DFT results

Pd5Pb (R32) / MACE-MPA-0 (machine-learned potential) / heat of formation: -0.17 eV per atom
Be3Mg3S5Te (P3m1) / MACE-MPA-0 (machine-learned potential) / bulk modulus B: 64 GPa
Ti2MoVN4 (P3m1) / PBEsol+DMFT / calculated bandgap energy: 0.00 eV
K2NaLiSSe (Pmm2), +0.5% biaxial strain in the (100) plane / HSE12s / calculated minimum vertical band gap: 3.493 eV
AlSnO3 (P-31m) / GGA-PBEsol / elastic constant C13: 54.08 GPa / elastic constant C33: 158.5 GPa / elastic constant C44: 23.86 GPa / polycrystalline Poisson's ratio ν (Hill average): 0.314 / polycrystalline longitudinal sound velocity: 6.053 km s⁻¹ / shear sound speed (polycrystalline): 3.153 km s⁻¹
V4NiGa (Cmmm), on the lattice of V4AuGa / HSE / near-Fermi-level density of states (DOS, window half-width ≈ 0.2 eV): 0.861 states/eV per atom
Cu5In (P-62m) / r²SCAN / ρ_0λ along c: 7.325 10⁻¹⁶ Ω m²
YCuSSe (Cmm2) / r²SCAN (remark: without LO-TO splitting) / highest Γ-point phonon frequency: 333 cm⁻¹
ZrNbAlC (P-6m2) / GGA-PBEsol (remark: without LO-TO splitting) / highest Γ-point phonon frequency: 616 cm⁻¹
TaAg2Cu3 (P4mm) / TM / atomic volume: 14.2 A^3/atom
YZnAsO (R-3m) / r²SCAN0 / atomic volume: 17.3 A^3/atom
Mg2NiAu3 (R-3m) / HSE / near-Fermi-level density of states (DOS, window half-width ≈ 0.2 eV): 0.308 states/eV per atom
In2Ga3As4Sb (Cm) / LC-ωPBE / atomic volume: 24.6 A^3/atom
MnP (manganese monophosphide) (Cmcm) / rev-vdW-DF2 (remark: doubtful: it includes the strain energy of another functional's geometry) / heat of formation: -0.28 eV per atom [observed: MnP (Pnma): formation enthalpy -0.585 eV/atom (298 K)]
Pt (platinum) (Fm-3m), +1% biaxial strain in the (110) plane, other dimensions held / WC / near-Fermi-level density of states (DOS, window half-width ≈ 0.2 eV): 1.837 states/eV per atom / avg. Fermi velocity v_F: 4.220 10⁵ m/s / directionally averaged bare plasma frequency: 8.619 eV / ρ_0λ averaged over transport directions: 3.515 10⁻¹⁶ Ω m² / energy relative to the unstrained structure: 5.939 meV per atom / mean biaxial stress (tension positive): 5.795 GPa [observed: unstrained Pt (Fm-3m): plasma energy 6.6 eV (300 K, infrared Drude fit)]
Lu2InSn3O6 (C2/m), -3% biaxial strain in the (010) plane / GGA-PBEsol (remark: without LO-TO splitting) / highest Γ-point phonon frequency: 582 cm⁻¹
Ti6In2O (P-3m1) / MACE-MPA-0 (machine-learned potential) (remark: doubtful: the cell is unstable against strain in DFT) / G_VRH: 57.44 GPa / Young's modulus E in the Hill approximation: 149.3 GPa / elastic constant C11: 191.6 GPa / elastic constant C12: 91.87 GPa / elastic constant C13: 78.82 GPa / elastic constant C33: 237.3 GPa
Ca2GeS3 (P-3m1) / PET-MAD-S 1.6 (machine-learned potential) / G_VRH: 40.57 GPa / Young's modulus E in the Hill approximation: 99.56 GPa / elastic constant C11: 109.7 GPa / elastic constant C12: 29.43 GPa / elastic constant C13: 40.27 GPa / elastic constant C33: 108.2 GPa
Hg4CdSe2Te3 (Imm2), -1% biaxial strain in the (010) plane / GGA-PBEsol / atomic volume: 31.7 A^3/atom
Sn3SiGe4 (Cm), +3% uniaxial strain along [001], other dimensions held / vdW-DF3-opt2 / near-Fermi-level density of states (DOS, window half-width ≈ 0.2 eV): 0.114 states/eV per atom
Au2TeS (Cmc21) / vdW-DF3-opt1 / near-Fermi-level density of states (DOS, window half-width ≈ 0.4 eV): 0.228 states/eV per atom
Ti2PdSi2 (Immm) / HSE / Debye temperature from elastic constants: 539.7 K
TiO2 (titanium(IV) oxide) (Pnma) / r²SCAN / calculated minimum vertical band gap: 2.893 eV [observed: TiO2 (anatase, I41/amd): smallest direct gap 3.98 eV (experiment quoted from earlier work)]
Rb4KH5 (R-3m) / GGA-PBEsol / total (electronic + ionic) dielectric constant: 8.4